First-principles data

hollandite-type manganese(IV) oxide, (110)-oriented surface, 20.6-Å-thick slab
functional: DFT-PBEsol
remark: not the ground state
ionization energy: 6.7 eV

monoclinic InSbSe4 (space group P2/m), S_Se (next to 2 In, 1 Sb and 1 Se), on 1 of 16 sublattice sites
functional: rVV10
substitutional energy: -0.1 eV

triclinic InGaB2As3Sb (space group P1)
functional: DFT-PBEsol
optical reflectivity at a wavelength of 589 nm: 41.70 %
real refractive index (589 nm): 4.340
extinction coefficient κ (λ = 589 nm): 1.122
real refractive index (193 nm): 1.135
extinction coefficient κ (λ = 193 nm): 2.610

orthorhombic Y3GaS6 (space group Cmc21), Sn_Ga, on 1 of 4 sublattice sites
functional: DFT-HSE06
calculated largest spacing between adjacent energy levels near the Fermi level: 1.420 eV
calculated HOMO-LUMO gap: 0.816 eV
total spin magnetic moment of the cell: 1 μB
maximum local spin moment: 0.218 μB
experiment: undoped Y3GaS6 (Cmc21): band gap 2.88 eV (powder, optical absorption edge)

NaGeSb (space group P63mc), Sn substituting for Sb, 1 in 8
functional: DFT-r2SCAN
remark: doubtful
total spin magnetic moment of the cell: 0.219 μB
maximum local spin moment: 0.031 μB

orthorhombic perovskite zinc metagermanate, Cu_Zn, on 1 of 8 sublattice sites
functional: r2SCAN+rVV10
total spin magnetic moment of the cell: 1 μB
maximum local spin moment: 0.685 μB

delafossite PtCoO₂, sodium at the cobalt position, 1 in every 7 substituted
functional: BEEF-vdW
remark: doubtful
DOS within ~0.4 eV of E_F: 0.474 states/eV per atom

HfRhSi, (100)-oriented slab, thickness ≈ 13 Å, Nb substituted for the outermost Hf
functional: DFT-r2SCAN
DOS within ~0.2 eV of E_F: 0.516 states/eV per atom
spin polarization near E_F: 14.62 %
maximum local spin moment: 0.558 μB